Compound  Symmetry  Case  Method  Remark  Result  expt.
MgCrO4  Cmcm  -  r2SCAN meta-GGA  -  density 3.221 g/cm³; mean distance to the nearest neighbour 1.707 Å; lattice constant a 5.485 Å; lattice constant b 8.315 Å; lattice constant c 6.344 Å; mean distance from the Cr site to its 4 nearest neighbours 1.642 Å  a = 5.497, b = 8.368, c = 6.147 Å (diffraction, on the paper's own axes)
AuScO2  P63/mmc, No. 194  -  r2SCAN meta-GGA  -  volume 13.8 Å³/atom  -
Se2S  C2, No. 5  +1.2% biaxial strain in the (010) plane  rev-vdW-DF2  -  volume 25.1 Å³/atom  -
SrHfSb  I4/mmm  -  HSE06 hybrid DFT  -  formation energy -0.67 eV/atom  -
ScY2MgN  P4/mmm, No. 123  -  DFT-LDA  -  lowest optical phonon at the zone centre (negative if imaginary) 115.2 cm⁻¹  -
BiLaLi2SeS3  Pm, No. 6  -  HSE06 hybrid DFT  doubtful: it includes the strain energy of another functional's geometry  energy of mixing from Li2LaBiSe4 and Li2LaBiS4 in the P2/m structure 6.497 meV/atom  -
NbHf2C3  P-3m1, No. 164  -  DFT (PBEsol)  -  lowest optical phonon at the zone centre (negative if imaginary) 121.7 cm⁻¹; resistivity from phonons at 300 K (in the basal plane) 23.43 μΩ cm; resistivity from phonons at 300 K (along c) 20.48 μΩ cm; electron-phonon coupling constant λ 0.467; electrons' mean free path at 300 K 6.521 nm  -
HP3-silicon disulfide  -  -4.5% uniaxial strain along [001]  GLLB-SC  -  calculated smallest direct gap 5.467 eV  -
InSb2AlP3As  Amm2, No. 38  -  DFT (PBEsol)  doubtful: the cell and its end members may not have kept one structure  energy of mixing from In3AlP3As and Sb3AlP3As in the Amm2 structure 191.5 meV/atom  -
TiWN  C2/m, No. 12  -  DFT (PBEsol)  -  density of states within about 0.2 eV of the Fermi level 0.641 states/eV per atom; Drude plasma energy (mean over directions) 3.385 eV; resistivity times mean free path, ρλ (mean over directions) 12.86 10⁻¹⁶ Ω m²  -
ordered Sc0.4Al0.6N  Imm2, No. 44  -  optB88-vdW  -  calculated smallest direct gap 2.738 eV  -
Bi2LaLi3  P-3m1, No. 164  -  LC-ωPBE  without LO-TO splitting  highest zone-center phonon frequency 370 cm-1  -